DFT (LDA) run on SbVP2Cl2 (P-6m2) (remark: doubtful) finished: net magnetization = 0.00 Bohr magnetons per atom
Stillinger-Weber (force field) run on ordered ZnS0.5Se0.25Te0.25 (#156) finished: Hill-averaged shear modulus G_H = 37.16 GPa, Young's modulus (Voigt–Reuss–Hill average) = 98.61 GPa, elastic stiffness coefficient c11 = 165.0 GPa, elastic stiffness coefficient c12 = 82.11 GPa, elastic stiffness coefficient c13 = 60.38 GPa, elastic stiffness coefficient c33 = 131.1 GPa
HSE06@PBE run on Zn5MgO6 (#156), under uniaxial strain of +2% in the [1-100] direction finished: computed E_gap = 2.77 eV
DFT-HSE06 run on ordered ZrPCl0.5Br0.5, two-dimensional (2D) nanosheet (remark: doubtful: the step to a band edge, which was taken from another method's bands, may not hold here) finished: computed minimum vertical band gap = 1.371 eV
DFT-PBE run on SnMgAs2 (#160), under uniaxial strain of +3% in the [0001] direction finished: average strain perpendicular to the loading direction = -0.550 %
DFT-PBEsol run on TaKO3 (#62) finished: cell volume per atom = 15.1 Å³ per atom [expt.: TaKO3 (Pm-3m): volume = 12.69 Å³/atom (298 K, diffraction)]
PW91 run on HfSiC2 (#156) (remark: doubtful) finished: effective mass of electrons = 0.68 m0
DFT-HSE06 run on SnSi5C6 (#8) finished: computed E_gap = 2.92 eV
PET-OMat-S (machine-learned potential) run on Sn2Hf4CN (#164) (remark: without LO-TO splitting) finished: ω_max(Γ) = 592 cm⁻¹
SCAN run on Cu2SrGe2 (#139) finished: average DOS within approximately ±0.2 eV of the Fermi level = 0.301 states/eV per atom
RPBE run on ZrSiO4 (#164) finished: ΔE_f = -2.78 eV/atom [expt.: ZrSiO4 (zircon, I41/amd): formation enthalpy = -486 kcal/mol (298 K)]
vdW-DF-cx run on MoSn3Se8 (#25) (remark: doubtful: it includes the strain energy of another functional's geometry) finished: ΔE_f = -0.21 eV/atom
rev-vdW-DF2 run on CdSnO2 (#129) finished: cell volume per atom = 16.4 Å³ per atom
PBE+D3(BJ) run on W3NbSe6Te2 (#6), under uniaxial strain of -1.6% in the [010] direction finished: elastic strain energy = 3.051 meV per atom, stress along the uniaxial loading direction (positive for tension) = -2.753 GPa
MACE-MPA-0 (machine-learned potential) run on Pb2AlNbO6 (Amm2) finished: ΔE_f = -2.24 eV/atom
MACE-MPA-0+D3(BJ) (machine-learned potential) run on InZnScO4 (#160), (0001)-plane biaxial strain: +2% finished: elastic strain energy = 8.715 meV per atom, mean in-plane stress (negative in compression) = 5.207 GPa